formula; space group; case; method; remark; result; experimental value
TiZr4Zn3; P4/mmm; -; PBEsol; -; "lowest optical phonon at the zone centre (negative if imaginary) 69.90 cm⁻¹; resistivity from phonons at 300 K (in the basal plane) 58.39 μΩ cm; resistivity from phonons at 300 K (along c) 127.9 μΩ cm; electron-phonon coupling constant λ 0.821; electrons' mean free path at 300 K 3.462 nm"; -
KAgO2; C2/c, #15; -; HSE06; -; highest zone-centre vibration of the computed cell 616.0 cm⁻¹; -
ordered ZnS0.5Se0.5; I-42d, #122; (110) plane strained biaxially by -1%; r²SCAN-L; -; calculated band gap 1.98 eV; -
CsZn4BiAs2; P4/mmm, #123; -; r2SCAN; -; "lattice constant a 4.267 Å; lattice constant c 11.15 Å; density 6.157 g/cm³; mean distance to the nearest neighbour 2.723 Å; shortest distance from Cs to its first shell of neighbours 3.822 Å; longest distance from Cs to its first shell of neighbours 4.267 Å"; -
ZnO; -; +2% axial strain in the [11-20] direction; r2SCAN; -; volume 11.9 Å³/atom; unstrained ZnO (P63mc): volume = 11.80 Å³/atom (diffraction)
CSi3; Pmmn, #59; -; TASK; -; calculated band gap 0.00 eV; -
Sb4O7; P-1, #2; -; PBEsol; without LO-TO splitting; highest zone-center phonon frequency 736 cm-1; -
La2LiZnSi2; P-6m2, #187; -; PBEsol; -; phonon-limited resistivity at 300 K 81.7 μΩ cm; -
Ba2TlVO6; I4/m, #87; -; r2SCAN; doubtful; bulk modulus 145 GPa; -
TaV2Ir3Rh3Zn3; Imm2, #44; -; AM05; -; density of states within about 0.4 eV of the Fermi level 0.599 states/eV per atom; -
PbSn3Te4; Cmmm, #65; -; r2SCAN; -; "lattice constant a 9.080 Å; lattice constant b 12.83 Å; lattice constant c 4.533 Å; density 6.752 g/cm³; mean distance to the nearest neighbour 3.191 Å"; -
CdGeBi2; I-42d; -; HISS+SOC; -; calculated band gap 0.00 eV; -
HfZrZnIn; I4/mmm, #139; external pressure of 15 GPa; PBEsol; -; calculated band gap 0.00 eV; -
ZrV3B4; Pmm2, #25; with the lattice vectors of ZrTa3B4; PBEsol; -; "electron-phonon coupling constant λ 0.320; electrons' mean free path at 300 K 4.877 nm"; -
Ca2AuCuP2; P-6m2; -1% biaxial strain in the (10-10) plane; SevenNet-0 (machine-learned potential); without LO-TO splitting; highest zone-center phonon frequency 312 cm-1; -
MgInBr2Cl; P4/mmm, #123; -; r2SCAN; -; lowest optical phonon at the zone centre (negative if imaginary) -30.80 cm⁻¹; -